DFT results

* Heusler GaNi2Zr [Fm-3m, no. 225]: r2SCAN cell volume per atom 13.9 Å^3/atom; vs experimental value: volume 14.21 Å³/atom (diffraction)
* AsS2Se3Sn6 [C2/m, no. 12]: r2SCAN+rVV10 cell volume per atom 25.2 Å^3/atom